LuTmF6 [P-6] by HSE06 hybrid DFT (remark: 4f levels left out) → calculated least direct gap 10.36 eV
Rh3ZrB [Pm-3m] by r2SCAN meta-GGA → formation energy -0.8 eV/atom
BaAl2O4 [I-4] by DFT (PBE) → volume 16 Å³/atom; vs observed: BaAl2O4 (P6322): volume = 14.82 Å³/atom (diffraction)
ZnCuPtPd [I4/mmm] by r²SCAN+rVV10 → shear modulus 65.2 GPa, Young's modulus 176 GPa
USiTe3 [R-3] by DFT (PBE) → formation energy -0.3 eV/atom
Sc2C [P63mc] by r²SCAN+rVV10 → largest atomic moment 0.06 μB, magnetisation 0.00 T, size of the spin polarisation at Fermi level 30 %, lead of parallel spins over the best other order 14 meV per magnetic atom
Nb3K3Si2O13 [P31c] by r²SCAN+rVV10 → bulk modulus 109 GPa
Ru2RbO5Cl [Cm] by r²SCAN+rVV10 → net magnetic moment 0.0 μB/atom
Bi2PtK2 [Cmcm] by r²SCAN with spin-orbit coupling → band gap by r2SCAN with spin-orbit coupling 0.25 eV
CuFeCl4 [P-42c] by DFT (PBE) → calculated least direct gap 0.63 eV
LaCd5Sb4 [P-3m1] by r2SCAN meta-GGA → shear modulus 14 GPa, Young's modulus 37 GPa
IrNiY2 [Amm2] by r2SCAN meta-GGA → volume 21 Å³/atom
CuFeF6 [P42/n] by r²SCAN+U → volume 12 Å³/atom
ZrGaTe [I4/mmm] by r2SCAN meta-GGA → shear modulus 59 GPa, Young's modulus 145 GPa
Be3Ni5 [P4/mmm] by r2SCAN meta-GGA → density 7.20 g/cm³, cohesive energy 4.61 eV/atom, states at Fermi level 0.46 per eV per atom
Mn(OH)Cl [Pnma] by a test of r²SCAN+U+rVV10's magnetic order (no splitting calculated) → mean altermagnetic splitting in HSE06 0.000 eV
B3PO3 [R3] by r2SCAN meta-GGA → volume 14 Å³/atom
InAuLa2 [Fm-3m] by DFT (PBE) → net magnetic moment 0.1 μB/atom
BeIr2LaB [Fdd2] by DFT (PBE) → density 11.11 g/cm³, energy above competing phases -43 meV/atom, cohesive energy 6.47 eV/atom, states at Fermi level 0.26 per eV per atom
PtZnGa [Pnma] by r2SCAN meta-GGA → bulk modulus 138 GPa
CoCsO2 [Ima2] by r²SCAN+U → formation energy -1.4 eV/atom
FeAlO3(OH) [C2/m] by r²SCAN+rVV10 → calculated least direct gap 1.00 eV
MgCeF6 [Fm-3m] by r²SCAN+rVV10 → density 3.27 g/cm³, energy above competing phases 64 meV/atom, cohesive energy 5.32 eV/atom
MnEuSi [P4/nmm] by r2SCAN meta-GGA → density 6.02 g/cm³, cohesive energy 3.89 eV/atom, states at Fermi level 0.503 per eV per atom
SnBr2 [Pnnm] by r2SCAN meta-GGA → volume 36 Å³/atom
DyLuS3 [R3] by r2SCAN meta-GGA (remark: 4f moments left out) → net magnetic moment 0.0 μB/atom
S3O5F6 [P1] by r²SCAN+D4 → formation energy -1.6 eV/atom
AgIO3 [P212121] by PBEsol, at 300 K with vibrations → volume at 300 K with vibrations by PBEsol 15.47 Å³ per atom; vs observed: AgIO3 (Pca21): volume = 15.94 Å³/atom (diffraction)
BaBeSi [P63/mmc] by HSE06 hybrid DFT → calculated band gap 0.0 eV
Zn2MgTh [Fm-3m], pair: Mg Zn by PET-MAD scaled to r²SCAN, in a cluster expansion on structures that the potential relaxed and DFT didn't → disordering temperature by a learned potential's cluster expansion, scaled to DFT 3333 K, share of antisites at 1000 K by a learned potential's cluster expansion, scaled to DFT 0.7 %, ordering energy by a learned potential's cluster expansion, scaled to DFT 138 meV per atom
tavorite-type LiFePO4F by r²SCAN+U → volume 11 Å³/atom
B2 CdLu by r2SCAN meta-GGA → density 9.87 g/cm³, energy above competing phases -104 meV/atom, cohesive energy 3.02 eV/atom, states at Fermi level 0.60 per eV per atom